LiTlO (space group R-3m) by r²SCAN -> hole mass in the heaviest direction 1.59 mₑ, holes' distance to the next band at their edge 1.03 eV, electrons' least distance to the next band, among the states near their edge 0.68 eV, holes' least distance to the next band, among the states near their edge 0.54 eV, mean hole mass within the layers in r2SCAN 1.59 mₑ
LuSeBr (space group Pmmn) by r²SCAN -> mean electron mass 0.69 electron masses
potassium hexafluoroiodate (space group R-3) by an optimally tuned hybrid (PBE-based) -> tuned share of exact exchange at short range 46.0 %, spread of the Wannier function that it's tuned on 4.37 Å²
Cs2UZrO6 (space group Fm-3m) by LDA -> net moment 0.0 μB per atom
Ba2TiSnO6 (space group Fm-3m), temperature: 600, bands: hse06, carriers: electrons, doping: 21 by AMSET (r2SCAN's bands fitted to HSE06's, with spin-orbit coupling) -> Seebeck coefficient with 10²¹ electrons per cm³ at 600 K by AMSET -80 μV/K
W2Re (space group P-3m1) by r²SCAN -> theoretical band gap 0.0 eV
orthorhombic ZnSb (space group Pbca) by r²SCAN -> volume 24 Å³ per atom [observed: volume 24.41 Å³/atom (diffraction)]
ZrGa2 (space group Cmmm), compare: structure by LDA -> theoretical band gap in LDA 0.00 eV
ScFe4Si2 (space group Pnnm) by r²SCAN -> largest atomic moment 2.43 μB, magnetisation 0.00 T, size of the spin polarisation at Fermi level 0.0 %, lead of parallel spins over the best other order -7 meV per magnetic atom
YScIn2Sn4 (space group I4/mmm) by r2SCAN+rVV10 -> volume 24 Å³ per atom
La2YGa2 (space group P4/mbm) by a learned potential, which relaxed it where DFT didn't -> volume, as a learned potential alone relaxes it 28.28 Å³ per atom, formation energy, as a learned potential alone relaxes it -0.559 eV per atom, energy above rivals, as a learned potential alone relaxes it 13 meV per atom
BaIn2Br4 (space group I-42d) by r2SCAN+rVV10 -> volume 33 Å³ per atom
Li4CuBeGe2 (space group P-6m2) by r²SCAN -> energy of formation -0.3 eV per atom
NdPt2B2C (space group I4/mmm) by r2SCAN+rVV10 -> highest plasma frequency of any direction 5.18 eV, difference between the highest and the lowest plasma frequency 0.15 eV
Hg3(BF4)F (space group C2) by optB86b-vdW -> energy of formation -1.8 eV per atom
zincblende Ge0.5Si0.5 by r2SCAN, fully quasi-harmonic -> mean linear thermal expansion at 300 K in the full quasi-harmonic approximation by r2SCAN 4.6 10⁻⁶/K